Computed values

| crystal | symmetry | system | functional | remark | result | observed |
|---|---|---|---|---|---|---|
| GeO$_{8}$SiSn$_{2}$ | P2 | neutral vacant tin site (Va$_{Sn}$) (site 1 of 2), 48-atom cell | PBEsol | - | net spin magnetic moment per cell 4 Bohr magnetons; largest on-site spin moment 0.403 Bohr magnetons | - |
| BiSb$_{3}$Te$_{6}$ | Cm | two-dimensional crystal, 1 layer | LDA | - | calculated E$_{g}$^dir 0.906 eV | bulk BiSb3Te6 (alloy, R-3m): band gap = 0.17 eV (FTIR absorption edge) |
| ZrSiO4 | I41/amd | (110) surface, 4.7 Å film | PBEsol | - | E$_{vac}$ − E$_{CBM}$ 3.83 eV | - |
| PbSeSnTe | I-4m2 | - | LDA (VWN) | - | calculated band gap E$_{g}$ 0.00 eV | - |
| AlIn$_{3}$N$_{6}$Sc$_{2}$ | Pm | neutral vacant scandium site (Va$_{Sc}$) (site 1 of 2), 24-atom cell | PBE0 | doubtful: the moment doesn't fit the electron count, so bands are partly filled on this k-mesh | calculated maximum bandgap in the neighbourhood of the Fermi energy 1.293 eV; calculated E$_{LUMO}$ − E$_{HOMO}$ 0.000 eV; net spin magnetic moment per cell 1.593 Bohr magnetons; largest on-site spin moment 0.439 Bohr magnetons | - |
| NaHS (sodium bisulfide) | - | film, in (100) orientation,, about 11 Å thick (on the ordered crystal's own axes), with Ag for the outermost Na | LDA+SOC | - | E$_{vac}$ − E$_{CBM}$ 4.35 eV | - |
| low cristobalite (silicon(IV) oxide) | - | (001) face, 8.9 Å film | Vashishta (force field) | - | surface energy per unit area 0.32 J/m2 | SiO2 (amorphous): mean surface energy = 0.27 J/m² (surface enthalpy) |
| ordered In$_{0.5}$Ga$_{0.5}$Bi(001) slab | P-4m2 | 9.6 Å film | vdW-DF-cx | doubtful: it includes the strain energy of another functional's geometry | surface energy per unit area 0.43 J/m2 | - |
| ordered Sn$_{0.5}$Ge$_{0.5}$O$_{2}$(100) slab | P-42$_{1}$m | 4.6 Å film | RPBE | - | calculated band gap E$_{g}$ 2.65 eV | - |
| BiSb$_{3}$Se$_{3}$Te$_{3}$ | Pm | - | PET-OMat-S+D3(BJ) (machine-learned potential) | - | K$_{0}$ 36 GPa | - |
| Al$_{3}$Ga$_{2}$InP$_{6}$ | Cm | - | PBE+D3(BJ) | - | calculated band gap E$_{g}$ 1.47 eV | - |
| rock-salt nickel monohydride | - | neutral boron in an interstitial position (B$_{i}$), 32-atom cell, H-rich | PBE | doubtful: it includes the strain energy of another functional's geometry | energy of formation 1.52 eV | - |
| N$_{8}$Sc$_{7}$Zr | Fm-3m | - | PBE | - | formation enthalpy -1.93 eV atom⁻¹ | - |
| ordered Si$_{0.5}$Ge$_{0.5}$C(100) slab | P-4m2 | 11.0 Å film, hydrogen-capped | HSE06@PBE | - | calculated band gap E$_{g}$ 2.78 eV | - |
| ordered Mg$_{0.5}$Zn$_{0.5}$O | R-3m | gold substitutional on zinc (Au$_{Zn}$), under -1.5% of biaxial strain in the (0001) plane ({111} on the underlying cubic axes), 25% Au | PBE | - | net spin magnetic moment per cell 0.974 Bohr magnetons; largest on-site spin moment 0.472 Bohr magnetons | - |
| AlCu$_{2}$InO$_{4}$ | P-3m1 | - | PBEsol | - | C33 451.4 GPa; C44 25.81 GPa; polycrystalline Poisson's ratio ν (Hill average) 0.354; longitudinal acoustic velocity (polycrystalline average) 6.075 km s⁻¹; polycrystalline transverse sound velocity 2.889 km s⁻¹; Debye temperature derived from elastic moduli 425.9 K | - |
| Au$_{2}$Ge$_{2}$MgTi | R3m | antimony substitutional on germanium (Sb$_{Ge}$) (4-fold site), 25% Sb | PBEsol | - | a-axis length 4.294 Å; unit-cell edge length c 21.93 Å; average distance from the dopant site to its 4 nearest neighbors 2.772 Å; relative change in mean atomic volume 3.555 % | - |
| Hg (quicksilver) | P6$_{3}$/mmc | (11-20) face, 6.5 Å film | PBEsol | - | surface energy per unit area 0.29 J/m2 | - |
| Ge$_{2}$MoSi$_{4}$W$_{2}$ | C2 | - | PET-OMat-S (machine-learned potential) | - | wavenumber of the lowest-lying optical phonon at the Brillouin zone centre (negative if imaginary) 125.5 cm⁻¹ | - |
| α-PtO2 | P-3m1 | sheet, 4 layers | PBE+D3(BJ) | - | E$_{vac}$ − E$_{CBM}$ 5.50 eV | - |
| Al (aluminium) | Fm-3m | (001) face, 10.0 Å film | PET-OMat-S (machine-learned potential) | - | surface energy per unit area 0.90 J/m2 | Al (fcc, Fm-3m): mean surface energy = 1.14 J/m² |
| wurtzite gallium mononitride(10-10) slab | - | 11.2 Å film | PBE | - | surface energy per unit area 1.56 J/m2 | - |
| AlBN$_{2}$(11-20) slab | P3m1 | 8.6 Å film | PBEsol | - | VBM depth below vacuum 5.19 eV | - |
| B$_{3}$GaPSb$_{3}$ | R3m | - | PBEsol | doubtful: the k-mesh, or the interpolation on it, may be too coarse | Hill shear modulus 63.25 GPa; E$_{VRH}$ 155.7 GPa; polycrystalline Poisson's ratio ν (Hill average) 0.231; hardness (Vickers, empirical estimate) 9.551 GPa; longitudinal acoustic velocity (polycrystalline average) 5.668 km s⁻¹; polycrystalline transverse sound velocity 3.353 km s⁻¹ | - |
| Ta2O5 | Cmmm | (010) surface, 6.5 Å film | HSE06@PBE | - | E$_{vac}$ − E$_{CBM}$ 3.03 eV | Ta2O5 (phase not stated): electron affinity = 3.3 eV |
| L12 Pt$_{3}$V(111) slab | - | 8.9 Å film | revPBE | doubtful: it includes the strain energy of another functional's geometry | surface energy per unit area 1.46 J/m2 | - |
| AsGaInSb(010) slab | Pmm2 | 11.0 Å film | PBE | - | surface energy per unit area 0.40 J/m2 | - |
| IrPtSi$_{2}$ | P2$_{1}$/m | silver substitutional on iridium (Ag$_{Ir}$), 1 in 8 | SevenNet-0 (machine-learned potential) | - | substitution energy E$_{sub}$ 1.72 eV | - |
| 1T-HfSe2 | P-3m1 | sheet, 5 layers | r²SCAN+rVV10 | - | VBM depth below vacuum 5.80 eV | - |
| CrTaO$_{4}$ (chromium(III) tantalate) | Cmmm | under -3% of biaxial strain in the (001) plane ({001} on the underlying tetragonal axes) | HSE03 | - | calculated maximum bandgap in the neighbourhood of the Fermi energy 1.966 eV; calculated E$_{LUMO}$ − E$_{HOMO}$ 1.966 eV; largest on-site spin moment 2.894 Bohr magnetons | unstrained CrTaO4 (alloy, P42/mnm): band gap = 2.82 eV (UV-vis diffuse reflectance) |
| Ir$_{2}$MoO$_{10}$W | Cm | - | r2SCAN | - | DOS near E$_{F}$ (about ±0.4 eV) 0.272 states/eV per atom | - |
| B1 scandium monoselenide(001) slab | - | 5.4 Å film | PBEsol | - | surface energy per unit area 0.38 J/m2 | - |